InBAs2 [R3m]
functional: DFT-PBEsol
volume per atom: 20.4 Å3/atom

Ga3PAsSb [Imm2]
functional: DFT-PBEsol
remark: doubtful: the gap is so narrow that the bands may be inverted
directionally averaged hole effective mass (harmonic mean): 0.065 m_e

SnZrBa2O6 [P4/mmm]
functional: MACE-MPA-0 (machine-learned potential)
remark: without LO-TO splitting
highest optical phonon frequency at Γ: 687 cm-1

VNaO2 [C2/m]
functional: DFT-PBEsol
shortest Na nearest-neighbour distance: 2.320 Å
longest Na bond length in the first coordination shell: 2.321 Å

wurtzite GaP, +4.5% biaxial strain in the (11-20) plane
functional: DFT-PBEsol
lattice constant a: 3.943 Å
cell length c: 6.600 Å
ρ: 3.891 g/cc
mean nearest-neighbour (NN) spacing: 2.382 Å
shortest Ga nearest-neighbour distance: 2.382 Å
longest Ga bond length in the first coordination shell: 2.450 Å
experiment: GaP (P63mc): a = 3.842, c = 6.335 Å (nanostructure, synchrotron X-ray diffraction); unstrained GaP (F-43m): density = 4.13 g/cm³ (theoretical density)

Mo3TaTi2 [Cmmm], -2% biaxial strain in the (001) plane
functional: DFT-PBEsol
longest Mo bond length in the first coordination shell: 3.201 Å
relative change in the (001) interplanar spacing: 2.372 %

Pd3Pt3Fe2 [P4mm]
functional: DFT-PBE
density of states N(E) averaged over approximately EF ± 0.2 eV: 0.931 states/eV per atom
spin polarisation in the vicinity of the Fermi level: -39.51 %
largest local magnetic moment (spin contribution): 3.254 Bohr magnetons

WS3 [Pm-3m]
functional: PBE0
calculated bandgap energy: 0.00 eV

Co2FeSi [Fm-3m]
functional: MACE-MPA-0 (machine-learned potential)
lowest ω_opt(Γ) (< 0 if imaginary): 210.0 cm-1

rock-salt HfC [Fm-3m]
functional: RPBE+SOC
volume per atom: 12.7 Å3/atom

CuMnLa [Imma]
functional: LDA (VWN)
remark: not the ground state
net magnetization: 0.85 Bohr magnetons per atom

RuSrO3 [Imma]
functional: HSEsol
calculated bandgap energy: 0.00 eV
experiment: RuSrO3 (phase not stated): band gap = 0 eV (metallic, no gap)

GaAl3Se4 [I422], at 3 GPa
functional: DFT-r2SCAN
density of states N(E) averaged over approximately EF ± 0.2 eV: 0.056 states/eV per atom

PdBa2O3 [Immm], +3% biaxial strain in the (001) plane, other dimensions held
functional: DFT-r2SCAN
mean nearest-neighbour (NN) spacing: 2.271 Å
shortest Pd nearest-neighbour distance: 2.063 Å
longest Pd bond length in the first coordination shell: 2.114 Å

Fe2CoPt [P-6m2]
functional: EAM (force field)
G_VRH: 39.21 GPa
isotropic Young's modulus in the Voigt–Reuss–Hill (VRH) scheme: 109.6 GPa
elastic stiffness c11: 224.1 GPa
elastic stiffness c12: 184.1 GPa
elastic stiffness c13: 122.1 GPa
elastic stiffness c33: 307.0 GPa

HfSiO4 [P21/c]
functional: mBJ
calculated bandgap energy: 4.90 eV
experiment: HfSiO4 (amorphous): band gap = 6.0 eV

Ba3Si4 [P42/mnm], -0.75% biaxial strain in the (110) plane
functional: PET-MAD-S 1.6+D3(BJ) (machine-learned potential)
volume per atom: 29.9 Å3/atom

CoRuSi2 [P21], -3% biaxial strain in the (001) plane
functional: WC
net magnetization: 0.00 Bohr magnetons per atom

MoWTaP3 [Amm2]
functional: optB88-vdW
density of states N(E) averaged over approximately EF ± 0.2 eV: 0.456 states/eV per atom

In2GaSb3 [Imm2]
functional: PET-OMat-S (machine-learned potential)
θD from elastic constants: 193.8 K

Al2YLaO6 [P4/mmm]
functional: DFT-PBEsol
calculated bandgap energy: 3.09 eV

3C-SiC [F-43m], at 12 GPa
functional: DFT-PBEsol
volume per atom: 9.8 Å3/atom
experiment: SiC (F-43m) at ambient pressure: volume = 10.35 Å³/atom (diffraction)

Zr2Ag [I4/mmm]
functional: PET-OMAD-S (machine-learned potential)
volume per atom: 20.5 Å3/atom
experiment: volume = 21.08 Å³/atom (diffraction)

GaInSSe [P3m1]
functional: PBE+D3(BJ)
volume per atom: 25.2 Å3/atom

W2ZnMgO8 [P2], +2% biaxial strain in the (001) plane
functional: PET-OMAD-S (machine-learned potential)
volume per atom: 11.2 Å3/atom

CrTaN2 [P3m1]
functional: MACE-MPA-0 (machine-learned potential)
elastic stiffness c44: 66.97 GPa
VRH Poisson's ratio: 0.353
polycrystalline longitudinal elastic wave velocity vl: 5.540 km s⁻¹
transverse sound velocity vt of the polycrystalline aggregate: 2.643 km s⁻¹
θD from elastic constants: 397.7 K

Al3Cu4Ru3 [Pm], at 2.5 GPa
functional: DFT-PBEsol
calculated bandgap energy: 0.00 eV

PbFe2BaO6 [P4/mmm], -2.4% biaxial strain in the (001) plane, other dimensions held
functional: DFT-PBE
density of states N(E) averaged over approximately EF ± 0.2 eV: 0.273 states/eV per atom
spin polarisation in the vicinity of the Fermi level: -7.50 %
largest local magnetic moment (spin contribution): 2.666 Bohr magnetons
mean in-plane stress (negative in compression): -9.077 GPa

WN2 [P63/mmc]
functional: GW (G0W0 from PBEsol)
calculated bandgap energy: 1.68 eV

MoWS4, 2D sheet
functional: DFT-PBEsol
valence band maximum below the vacuum level: 5.86 eV

AlTi2Hf2N3 [P-3m1], -0.75% biaxial strain in the (0001) plane
functional: DFT-PBEsol
density of states N(E) averaged over approximately EF ± 0.4 eV: 0.286 states/eV per atom
ΔE vs. the undeformed cell: 2.027 meV per atom
mean in-plane stress (negative in compression): -3.288 GPa

Tc2ThSi2 [I4/mmm], -1.6% biaxial strain in the (001) plane
functional: DFT-r2SCAN
calculated bandgap energy: 0.00 eV